1. MgGeO$_3$ (space group Cm, No. 8), applied [010]–[100] shear of +3%: rigid-ion Morse (force field) E$_{strained}$ − E$_{unstrained}$ 2.175 meV per atom, stress in shear 2.137 GPa
2. Ca2ZrTiO6 (space group P4/mmm): LDA+U calculated band gap 2.61 eV
3. FeCo$_2$NiB$_4$ (space group Amm2, No. 38), +1.2% uniaxial strain parallel to [001]: PBEsol DOS within ~0.2 eV of E$_F$ 0.384 states/eV per atom, spin polarization near E$_F$ 6.09 %, max. atomic spin moment m$_s$ 0.462 μB, E$_{strained}$ − E$_{unstrained}$ 1.437 meV per atom, longitudinal stress in uniaxial tension (+) or compression (−) 4.931 GPa
4. B2 ZrRu (space group Pm-3m), at 5 GPa: PBEsol lattice parameter a 3.207 angstrom, D$_{calc}$ 9.683 g/cc, mean nearest-neighbour (NN) spacing 2.777 angstrom, minimum first-shell distance around Ru 2.777 angstrom, longest Ru–neighbour distance in the first coordination sphere 2.777 angstrom, ΔV/V -2.349 % [measured: ZrRu (CsCl type, Pm-3m) at ambient pressure: a = 3.25 Å]
5. HfGeN$_2$ (space group P4/mmm, No. 123): PBEsol volume 11.5 A^3/atom
6. SnSiGe$_2$ (space group P$\bar{4}$m2, No. 115): PET-OMAD-S (machine-learned potential) volume 24.6 A^3/atom
7. Ge$_3$Sn (space group P$\bar{6}$m2, No. 187): r²SCAN lowest optical-branch frequency at the BZ center (negative for an imaginary mode) 39.07 1/cm
8. GaAlNP (space group Pmm2, No. 25), -2% (001) biaxial strain: PBEsol volume 14.8 A^3/atom
9. SrLaInO$_4$ (space group I4mm, No. 107): PBE lattice parameter a 4.161 angstrom, lattice constant c 12.68 angstrom, D$_{calc}$ 6.132 g/cc, mean nearest-neighbour (NN) spacing 2.189 angstrom
10. ZrS (space group P4/nmm, No. 129), -0.75% (001) biaxial strain: rev-vdW-DF2 volume 17.7 A^3/atom [measured: unstrained ZrS (P4/nmm): volume = 19.88 Å³/atom (diffraction)]
11. Au$_2$AgBi (space group P$\bar{6}$m2, No. 187): PBE+D3(BJ) calculated band gap 0.00 eV
12. Sn$_3$Zn$_2$O$_5$ (space group I4/mmm, No. 139): PBEsol D$_{calc}$ 6.138 g/cc, mean nearest-neighbour (NN) spacing 2.066 angstrom, lattice parameter a 3.317 angstrom, lattice constant c 27.88 angstrom, avg. NN distance at the Sn site (6 neighbors) 2.571 angstrom
13. NbZr$_2$N$_3$ (space group P$\bar{3}$m1, No. 164): PBEsol ΔH$_f$ -1.72 eV per atom
14. SnGeSi$_2$O$_8$ (space group C2, No. 5): PBE minimum first-shell distance around Si 1.636 angstrom, longest Si–neighbour distance in the first coordination sphere 1.642 angstrom
15. CdCl2-type NiCl$_2$ (space group R$\bar{3}$m, No. 166), -2% (0001) biaxial strain: LDA calculated band gap 0.53 eV [measured: unstrained NiCl2 (R-3m): band gap = 4.7 eV]
16. rhodochrosite (MnCO3) (space group R-3c): PBEsol+U net magnetization 0.00 μB per atom
17. TaWMo (space group Fmm2), -1.6% biaxial strain in the (001) plane: PBEsol DOS within ~0.2 eV of E$_F$ 0.453 states/eV per atom, average electron speed at the Fermi level 8.349 10⁵ m/s
18. Ta2NbWO8 (space group Imm2), +1.6% biaxial strain in the (001) plane: PET-MAD-S 1.6 (machine-learned potential) volume 11.8 A^3/atom
19. ZrNbO$_4$ (space group P2$_1$, No. 4): LDA ΔH$_f$ -3.40 eV per atom
20. SnO$_2$, 2D form: vdW-DF2 directional harmonic mean hole mass ⟨1/m$_h$*⟩⁻¹ 4.149 m_e
21. TiIr$_2$Al (space group P4/mmm, No. 123): PBE ΔH$_f$ -0.91 eV per atom
22. Al$_2$PSb (space group P$\bar{4}$m2, No. 115), applied [110]–[001] shear of +1.2%: HSE06@PBE calculated lowest direct band-gap energy E$_{dir}$ 1.224 eV
23. InAlSb$_2$ (space group Pmn2$_1$, No. 31): SCAN CBM effective mass 0.13 m_e
24. Au$_3$In (space group P$\bar{3}$m1, No. 164): r²SCAN DOS within ~0.2 eV of E$_F$ 0.325 states/eV per atom
25. In2Ga4P5As (space group Cm), -1.2% uniaxial strain along [100]: HSE06@PBE calculated lowest direct band-gap energy E$_{dir}$ 1.424 eV
26. InAlN$_2$ (space group P3m1, No. 156), under 4.5 GPa: PBE volume 12.9 A^3/atom
27. hcp Mn: SevenNet-l3i5 (machine-learned potential) volume 10.8 A^3/atom [measured: Mn (I-43m): volume = 12.20 Å³/atom (diffraction)]
28. Co2Ni2GeSi3 (space group Pm): PET-OMat-S (machine-learned potential) (remark: without LO-TO splitting) highest optical phonon frequency at Γ 404 1/cm
29. TiNb$_2$Mo$_3$Co$_7$ (space group R3m, No. 160): PBEsol net magnetization 0.05 μB per atom
30. GaAlP2 (space group P-4m2), -0.75% uniaxial strain along [100]: rSCAN volume 20.3 A^3/atom
31. In$_4$PAsSb$_2$ (space group P3m1, No. 156): PBEsol volume 30.6 A^3/atom
32. Cu$_2$SrO$_2$ (space group I4$_1$/amd, No. 141): PBE ΔH$_f$ -1.35 eV per atom